First-principles data

1. tetragonal Ca4YTe5 in I4/mmm, tetragonal: r2SCAN+rVV10 calculated band gap 0.0 eV
2. monoclinic thorium triselenide in P2_1/m, monoclinic: r2SCAN+rVV10 calculated band gap 1.5 eV
3. rhombohedral bismuth(III) telluride, start: r²SCAN: GW (G₀W₀@r2SCAN) calculated band gap 0.7 eV; vs expt.: band gap = 0.15 eV (300 K)
4. triclinic magnesium molybdate in P-1, triclinic: HSE06 calculated band gap 4.2 eV; vs expt.: MgMoO4 (C2/m): band gap = 4.97 eV (single crystal, optical absorption edge)
5. orthorhombic TiGeO4 in Cmmm, orthorhombic: HSE06 calculated band gap 2.9 eV
6. rhombohedral Ti2CH in R-3m, rhombohedral: r²SCAN calculated band gap 0.0 eV
7. triclinic AuRu11O48 in P1, triclinic: HSE06 calculated band gap 2.0 eV
8. tetragonal AgZn2InTe4 in I-42m, tetragonal: G0W0 with spin-orbit coupling calculated band gap 1.4 eV